## intermetallic MgGa5 (P-6m2, no. 187)
PBEsol results
formation energy from the elements: 0.00 eV per atom

## intermetallic TiMg (P-6m2, no. 187)
PBEsol results
electronic density of states near the Fermi level (within about 0.2 eV): 1.072 states/eV per atom
average Fermi velocity: 2.639 10⁵ m/s
energy per atom referenced to the CuPt-type structure: 23.73 meV per atom

## ScNbO4 (scandium niobate) (P-4m2, no. 115)
PBEsol results
formation energy from the elements: -3.06 eV per atom

## hafnium tantalum niobium nitride HfTa2Nb2N5 (R-3m, no. 166)
PBEsol results
density: 12.42 g/cm3
average nearest-neighbor distance: 2.191 Å
a: 3.115 Å
length of lattice vector c: 38.01 Å
average of the 6 shortest interatomic distances from the Hf site: 2.222 Å

## intermetallic PdAu5Al6 (C2/m, no. 12)
MACE-MPA-0 (machine-learned potential) results
lowest zone-center optical phonon frequency (negative if imaginary): -78.42 cm⁻¹

## intermetallic PdAg7 (Pmm2, no. 25)
r2SCAN results
remark: doubtful: it includes the strain energy of another functional's geometry
formation energy from the elements: -0.02 eV per atom

## LaMn2SbBi (P3m1)
PBE results
calculated band gap: 0.00 eV

## D1a Ni4Mo, +1.5% biaxial strain in the (001) plane
PBE results
a: 5.817 Å
length of lattice vector c: 3.491 Å
density: 9.296 g/cm3
average nearest-neighbor distance: 2.534 Å
minimum first-shell coordination distance d_min of Ni: 2.533 Å
maximum first-shell bond length around nickel: 2.606 Å
experiment: unstrained Ni4Mo (D1a, I4/m): a = 5.73, c = 3.57 Å

## platinum titanium silicide PtTi3Si4 (Amm2, no. 38)
MACE-MPA-0 (machine-learned potential) results
lowest zone-center optical phonon frequency (negative if imaginary): 92.81 cm⁻¹

## SrCaSi (Pnma), -1% biaxial strain in the (001) plane
r2SCAN results
strain energy: 1.431 meV per atom
mean in-plane stress (negative in compression): -0.712 GPa

## InF3 (R-3c)
r2SCAN results
a: 5.245 Å
length of lattice vector c: 14.71 Å
density: 4.885 g/cm3
average nearest-neighbor distance: 2.083 Å
experiment: a = 5.419, c = 14.43 Å (VF3 type), density = 4.39 g/cm³ (hexagonal, 298 K)

## Pd2Si (palladium silicide) (Fm-3m, no. 225), +1.5% biaxial strain in the (001) plane
PBEsol results
atomic volume: 15.2 Å3/atom
experiment: unstrained Pd2Si (P-62m): volume = 13.94 Å³/atom (diffraction)

## Zr2CN (Pmmn)
PET-MAD-S 1.6 (machine-learned potential) results
energy relative to the Pm ordering: 6.346 meV per atom

## AgBiO3 (silver bismuthate) (R-3, no. 148)
optB88-vdW results
calculated band gap: 0.00 eV
experiment: optical gap = 0.8 eV (diffuse reflectance)

## Li2NCl (P-6m2, no. 187)
PBE results
atomic volume: 13.2 Å3/atom

## FeVP2S6 (C2, no. 5), at 3 GPa
r2SCAN results
largest atomic spin magnetic moment: 3.224 Bohr magnetons